First-principles data

DFT (PBEsol) predicts that Sn_P in chalcopyrite-type CuPN2 (1 in 10) has a calculated widest gap near the Fermi level of 1.570 eV and a calculated gap between filled and empty levels of 0.000 eV.

hybrid DFT (HSE06) predicts that orthorhombic barium metavanadate (C222) has a calculated widest gap near the Fermi level of 4.509 eV and a calculated gap between filled and empty levels of 4.509 eV.

TASK gives S substituting for Sb in RaCa2Sb2 (P-3m1) (1 in 12) a calculated widest gap near the Fermi level of 2.267 eV and a calculated gap between filled and empty levels of 0.000 eV.

DFT (r2SCAN) gives Cu_Ag in monoclinic K2AuAgO4 (Pm) (1 in 4) a calculated widest gap near the Fermi level of 0.974 eV and a calculated gap between filled and empty levels of 0.974 eV.

DFT (r2SCAN) predicts that As_P in orthorhombic Mg2PN3 (Cmc2_1) (25% As) has a calculated widest gap near the Fermi level of 3.939 eV and a calculated gap between filled and empty levels of 3.939 eV. Measurements on undoped Mg2PN3 (Cmc21) find an optical gap of 5.0 eV (at an unstated temperature, by diffuse reflectance spectroscopy).

B3LYP predicts that P_O in zircon gadolinium vanadate (1 in 24) (remark: doubtful) has a calculated widest gap near the Fermi level of 1.808 eV.

hybrid DFT (HSE06) gives I substituting for Cl (site 1 of 3) in CsCaMnCl6 (C2) (1 in 18) a calculated widest gap near the Fermi level of 2.190 eV, a calculated gap between filled and empty levels of 1.744 eV, a net spin moment of the cell of 12 μB and a largest spin moment on one atom of 4.002 μB.

DFT (PBEsol) gives Cd_Al (site 2 of 6) in monoclinic GaAl6NP6 (Cm) (1 in 18) a calculated widest gap near the Fermi level of 0.652 eV and a calculated gap between filled and empty levels of 0.000 eV.

hybrid DFT (HSE06) gives a neutral Te vacancy (site 2 of 6) in CdHg5Te6 (Pm) (24-atom cell) a calculated widest gap near the Fermi level of 0.675 eV and a calculated gap between filled and empty levels of 0.675 eV.

hybrid DFT (HSE06) predicts that monoclinic Ca2LaRuO6 (Pc) (remark: not the ground state) has a calculated widest gap near the Fermi level of 2.429 eV, a calculated gap between filled and empty levels of 2.429 eV and a largest spin moment on one atom of 1.865 μB.

PBEsol0 gives Va_O^{0} (next to 1 Fe and 1 Ta) in trigonal K3Ta2FeO9 (P-3m1) (30-atom cell) a calculated widest gap near the Fermi level of 2.412 eV, a calculated gap between filled and empty levels of 2.412 eV, a net spin moment of the cell of 8 μB and a largest spin moment on one atom of 3.268 μB.

PBE0 gives Zn_Mg (next to 3 Se and 1 Te) in trigonal Mg2Cd4Se5Te (P3m1) (1 in 8) a calculated widest gap near the Fermi level of 1.779 eV and a calculated gap between filled and empty levels of 1.779 eV.